Task: estimate the LDA result for tetragonal MgSn₃O₄ in P4mm, tetragonal (1 GPa).
Answer: calculated band gap 0.87 eV

Q: What does PBEsol give for monoclinic Bi₃SbS₃ in P2₁/m, monoclinic (biaxial ε_∥ = -1%, (100) plane)?
A: The calculated band gap is 0.43 eV.

Task: estimate the MS1 result for tetragonal Ti₂Au₂AlIn in P4̄m2, tetragonal.
Answer: volume 19.5 Å³/atom

As measured, unstrained BaTiSe3 (P63/mmc) has a band gap of 0.2 eV (polarised FTIR transmission).
Q: What does PBEsol give for hexagonal BaTiSe₃ in P6₃/mmc, hexagonal (under uniaxial strain of +2% in the [0001] direction)?
A: The calculated band gap is 0.00 eV.

Task: estimate the r2SCAN result for CuAl2O4 in Fd-3m (-0.5% uniaxial strain along [001]) (remark: doubtful: the cells may differ in a second way, such as a distortion that only some of them made, so their differences needn't come from the stated change).
Answer: density of states within about 0.4 eV of the Fermi level 0.275 states/eV per atom, spin polarisation near the Fermi level -90.98 %, largest spin moment on one atom 0.702 μB, energy relative to the unstrained cell -6.620 meV/atom and uniaxial stress, positive in tension 6.806 GPa

Task: estimate the PBEsol result for tetragonal Gd₂Cu₂S₅ in P4₂/m, tetragonal (remark: without LO-TO splitting).
Answer: highest zone-center phonon 323 cm-1

Q: What does r2SCAN give for LaZrNO2 in I212121?
A: The volume is 14.2 Å³/atom.

Task: estimate the r2SCAN result for tetragonal WCoPt₂ in I4/mmm, tetragonal (ferromagnetic (110) planes stacked antiferromagnetically).
Answer: calculated band gap 0.00 eV

Q: What does MACE-MPA-0 (machine-learned potential) give for trigonal RbCrVCl₆ in P3̄1c, trigonal (under biaxial strain of +1.5% in the (0001) plane, other dimensions fixed)?
A: The energy relative to the unstrained cell is 2.247 meV/atom and the mean in-plane stress, positive in tension is 0.802 GPa.

Q: What does PBEsol give for CdZnS2 in P3m1 (+2% biaxial strain in the (0001) plane)?
A: The volume is 22.5 Å³/atom.

Q: What does SOGGA11 give for MgNiAg4Si2S8 in Amm2?
A: The calculated band gap is 0.00 eV.

In the lab, EuC2 (phase not stated) shows a formation enthalpy of -15 kcal/mol, or -0.217 eV/atom (298 K).
Task: estimate the PBEsol result for monoclinic EuC₂ in C2/c, monoclinic.
Answer: formation energy -0.05 eV/atom

Task: estimate the r2SCAN result for rhombohedral Al₄BNP₄ in R3m, rhombohedral.
Answer: density 2.580 g/cm³, mean distance to the nearest neighbour 2.111 Å, lattice constant a 3.579 Å, lattice constant c 44.67 Å and mean distance from the Al site to its first shell of neighbours 2.227 Å

Task: estimate the optB86b-vdW+U result for trigonal LaCeCu₂Si₂ in P3̄m1, trigonal.
Answer: volume 20.3 Å³/atom

Q: What does HSE06 give for monoclinic Rb₂Na₂Pb₄SbAs₃ in Cm, monoclinic (biaxial ε_∥ = +2%, (001) plane)?
A: The calculated band gap is 0.57 eV.

Task: estimate the MS1 result for tetragonal CeRuSbO in P4/nmm, tetragonal (lattice fixed to that of CeRuAsO).
Answer: density of states within about 0.2 eV of the Fermi level 0.786 states/eV per atom, spin polarisation near the Fermi level 55.72 % and largest spin moment on one atom 0.603 μB